Calculated properties

When wurtzite GaN (at a pressure of 3 GPa) is calculated with DFT-PBEsol, the computed band gap is 1.83 eV. In experiments on GaN (P63mc) at ambient pressure, the band gap is 3.36 eV (bulk).
When ordered ZnSe0.5S0.25Te0.25 (space group Pm, #6) ((010) plane strained biaxially by +1.5%) is calculated with Stillinger-Weber (force field), the energy relative to the unstrained cell is 4.378 meV/atom and the mean in-plane stress, positive in tension is 1.954 GPa.
When potassium lanthanum tin oxide (KLaSn2O6) (space group Amm2, #38) (under biaxial strain of +2% in the (010) plane, other dimensions fixed) is calculated with DFT-PBE, the mean distance to the nearest neighbour is 2.224 Å, the shortest distance from K to its first shell of neighbours is 2.897 Å and the longest distance from K to its first shell of neighbours is 3.191 Å.
When CdPbSTe (space group R3m) is calculated with SCAN, the electron effective mass is 0.19 m_e.
When MoAl intermetallic (space group Cmmm, #65) is calculated with rev-vdW-DF2, the density of states within about 0.2 eV of the Fermi level is 0.571 states/eV per atom and the mean Fermi velocity is 6.125 10⁵ m/s.
When AuCl (space group P63mc) is calculated with DFT (r2SCAN), the computed band gap is 0.40 eV.
When gallium sulfide (GaS) (space group R-3m, #166) is calculated with PBE+D3(BJ), the computed smallest direct gap is 1.479 eV. In experiments on GaS (3-layer polytype, R-3m), the band gap is 2.55 eV (film, room-temperature photoluminescence).
We ran PET-OMat-S (machine-learned potential) on indium aluminum antimonide (In2AlSb3) (space group Imm2, #44) and found that its elastic Debye temperature is 204.9 K.
When β-H2NiO2 is calculated with r2SCAN+rVV10, the volume is 7.5 Å³/atom. Measurements on it find a volume of 7.80 Å³/atom (293 K, diffraction).
We ran HSE06@PBE on CdPTe3 (space group C2/m, #12) and found that its computed smallest direct gap is 1.139 eV.
We ran DFT (r2SCAN) on Cu3Au-type CdPt3 (constrained to the Pt3Zn lattice) and found that its density of states within about 0.2 eV of the Fermi level is 0.850 states/eV per atom.
We ran PET-OMat-S (machine-learned potential) on iron lead silicide (Fe4PbSi3) (space group R3, #146) and found that its lowest optical phonon at the zone centre (negative if imaginary) is 98.03 cm⁻¹.